First-principles data

According to PBEsol, hexagonal La$_2$O$_2$S ((11-20) plane strained biaxially by +2.4%) (remark: without LO-TO splitting) has a highest zone-center phonon of 389 cm-1. At the PBE+D3(BJ) level, Si$_2$CGe [P-4m2] ((001) plane strained biaxially by +2%) (remark: without LO-TO splitting) shows a highest zone-center phonon of 600 cm-1. Experimentally, PtS2 (P-3m1) has a highest zone-centre phonon of 343 cm⁻¹ (film, Raman). At the LDA level, 1T-PtS$_2$ [P-3m1] (remark: doubtful: it relaxed to a cell whose proportions differ from the given one's by over 8%; without LO-TO splitting) shows a highest zone-center phonon of 348 cm-1. At the PBEsol level, NbTaY$_2$O$_8$ [C2] (+0.75% [001] uniaxial strain) (remark: without LO-TO splitting) shows a highest zone-center phonon of 799 cm-1.